{"compound": "Gd2MoO6", "space_group": "C2/c", "method": "HSE06 hybrid DFT", "calculated minimum direct band gap [eV]": 3.46, "calculated fundamental gap including spin–orbit effects [eV]": 3.45, "experiment": "band gap 3.28 eV (powder, absorption edge from reflection spectrum)"}
{"compound": "sodium copper hafnium selenide (NaCuHf2Se5)", "space_group": "Cmcm", "method": "HSE06 hybrid DFT", "calculated minimum direct band gap [eV]": 1.30, "calculated fundamental gap including spin–orbit effects [eV]": 1.19}